formula, symmetry, case, theory, remark, result, expt.
orthorhombic ScBN2, #35, -, rev-vdW-DF2, -, crystal density 2.623 g/cm3; mean nearest-neighbour distance 1.602 Å; unit-cell edge length a 2.831 Å; length of lattice vector b 6.786 Å; cell length c 5.522 Å; mean Sc-site bond distance (CN = 3) 1.980 Å, -
trigonal Cu2InScO4, #164, -, PBEsol, -, crystal density 5.598 g/cm3; mean nearest-neighbour distance 1.897 Å; unit-cell edge length a 3.244 Å; cell length c 11.42 Å; mean Sc-site bond distance (CN = 6) 2.118 Å, -
cubic Ag3Al, #225, -, LDA, -, crystal density 9.231 g/cm3; mean nearest-neighbour distance 2.736 Å; unit-cell edge length a 6.319 Å; mean Ag-site bond distance (CN = 8) 2.736 Å, "Ag3Al (Mn type (cP20), P4332): density = 8.7 g/cm³"
tetragonal Sr2PbO4, #139, at a pressure of 4 GPa, PBE, doubtful, crystal density 6.585 g/cm3, -
rhombohedral Nb3V3Mn2, #160, -, PBE, -, crystal density 7.802 g/cm3; mean nearest-neighbour distance 2.603 Å; unit-cell edge length a 4.331 Å; cell length c 21.28 Å; mean Mn-site bond distance (CN = 14) 2.831 Å, -
orthorhombic Ba3HfSn2S9, #65, -, r2SCAN, -, crystal density 4.886 g/cm3; mean nearest-neighbour distance 2.689 Å; unit-cell edge length a 7.089 Å; length of lattice vector b 21.36 Å; cell length c 5.013 Å; d_avg (Ba site to first-shell neighbours) 3.508 Å, -
orthorhombic Sr3La3Ga2O10, #42, -, PBEsol, -, crystal density 6.301 g/cm3; mean nearest-neighbour distance 2.083 Å; unit-cell edge length a 9.346 Å; length of lattice vector b 11.29 Å; cell length c 9.782 Å; mean Sr-site bond distance (CN = 8) 2.587 Å, -
rhombohedral PbSnSb2, #160, -, PBE+D3(BJ), -, crystal density 5.908 g/cm3; mean nearest-neighbour distance 2.863 Å; unit-cell edge length a 4.437 Å; cell length c 28.16 Å; d_avg (Sb site to first-shell neighbours) 2.904 Å, -
tetragonal Ag2CdGeSe4, #121, -, PBE, -, crystal density 5.451 g/cm3; mean nearest-neighbour distance 2.520 Å; unit-cell edge length a 5.973 Å; cell length c 12.24 Å; mean Ag-site bond distance (CN = 4) 2.652 Å, -
orthorhombic Hf2ZrMoO8, #38, -, PBE, -, crystal density 8.457 g/cm3; mean nearest-neighbour distance 2.087 Å; unit-cell edge length a 3.576 Å; length of lattice vector b 7.177 Å; cell length c 10.28 Å; mean Mo-site bond distance (CN = 4) 2.074 Å, -
orthorhombic Co2Al13Ge, #38, -, PBE, -, crystal density 3.617 g/cm3; mean nearest-neighbour distance 2.628 Å; unit-cell edge length a 9.639 Å; length of lattice vector b 5.412 Å; cell length c 9.526 Å; mean Ge-site bond distance (CN = 12) 2.887 Å, -
Sn2Ge2SeS2Te, P1, -, PBEsol, -, crystal density 5.600 g/cm3; mean nearest-neighbour distance 2.584 Å; unit-cell edge length a 6.026 Å; length of lattice vector b 6.029 Å; cell length c 11.47 Å, -
Hg3S2Te, C2, P1 order with 13% unlike pairs, PBE+D3(BJ), -, crystal density 8.312 g/cm3; mean nearest-neighbour distance 2.488 Å; unit-cell edge length a 7.455 Å; length of lattice vector b 4.371 Å; cell length c 19.46 Å; angle β between the conventional lattice vectors a and c 90.60 °, -
cubic Mn3Ni2Si, #227, "biaxial ε_∥ = +1%, (001) plane", PBEsol, -, crystal density 7.007 g/cm3; mean nearest-neighbour distance 2.376 Å; minimum distance from Si to its nearest neighbors 2.293 Å; maximum distance from Si to its first-shell neighbors 2.311 Å; ε_zz (z normal to the (001) plane) -0.716 %, -
trigonal ordered ReSe1.25Te0.75, #156, -, PBE+D3(BJ), -, crystal density 10.10 g/cm3; mean nearest-neighbour distance 2.584 Å; unit-cell edge length a 3.340 Å; cell length c 25.92 Å; mean Re-site bond distance (CN = 6) 2.595 Å, -
spinel MgSc2Se4, Fd-3m, -, PBEsol, -, crystal density 4.191 g/cm3; mean nearest-neighbour distance 2.591 Å; unit-cell edge length a 11.09 Å; mean Se-site bond distance (CN = 4) 2.653 Å, a = 11.128 Å (powder X-ray diffraction)
cubic La3Ga, #221, -, PBE, -, crystal density 6.677 g/cm3; mean nearest-neighbour distance 3.497 Å; unit-cell edge length a 4.946 Å; mean Ga-site bond distance (CN = 12) 3.497 Å, -
cubic ordered In0.75Ga0.25P, #215, "biaxial ε_∥ = -1%, (001) plane", PBEsol, -, crystal density 4.703 g/cm3; mean nearest-neighbour distance 2.435 Å; minimum distance from P to its nearest neighbors 2.379 Å; maximum distance from P to its first-shell neighbors 2.529 Å; ε_zz (z normal to the (001) plane) 1.044 %, -
ZnO, -, -, PBEsol, -, crystal density 5.698 g/cm3; mean nearest-neighbour distance 1.973 Å; unit-cell edge length a 3.237 Å; cell length c 5.226 Å; mean Zn-site bond distance (CN = 4) 1.975 Å, "density = 5.675 g/cm³ (zincite, 298 K, theoretical, from X-ray diffraction), a = 3.25, c = 5.21 Å"
gamma-Si3N4, -, "biaxial ε_∥ = -1.6%, (110) plane", r2SCAN, -, crystal density 4.143 g/cm3; mean nearest-neighbour distance 1.782 Å; minimum distance from Si to its nearest neighbors 1.746 Å; maximum distance from Si to its first-shell neighbors 1.868 Å; ε_zz (z normal to the (110) plane) 0.520 %, "unstrained Si3N4 (γ, Fd-3m): density = 3.93 g/cm³ (structural data)"
GaAs, -, -, PBEsol, -, crystal density 5.289 g/cm3; mean nearest-neighbour distance 2.452 Å; unit-cell edge length a 5.663 Å; mean As-site bond distance (CN = 4) 2.452 Å, "density = 5.32 g/cm³ (cubic, 298 K), a = 5.646 Å (zincblende, 298 K)"
tetragonal HfTaO4, #115, -, PBEsol, -, crystal density 11.13 g/cm3; mean nearest-neighbour distance 2.060 Å; unit-cell edge length a 3.549 Å; cell length c 5.015 Å; mean Ta-site bond distance (CN = 4) 2.048 Å, -
hexagonal Na8InAg3Pb4, #187, -, PBE, -, crystal density 5.137 g/cm3; mean nearest-neighbour distance 3.141 Å; unit-cell edge length a 5.079 Å; cell length c 21.00 Å; d_avg (Ag site to first-shell neighbours) 3.196 Å, -
wurtzite InAs, P63mc, -, PBE, -, crystal density 5.318 g/cm3; mean nearest-neighbour distance 2.677 Å; unit-cell edge length a 4.367 Å; cell length c 7.175 Å; mean As-site bond distance (CN = 4) 2.680 Å, a = 4.274 Å (wurtzite); InAs (F-43m): density = 5.66 g/cm³ (given as specific gravity)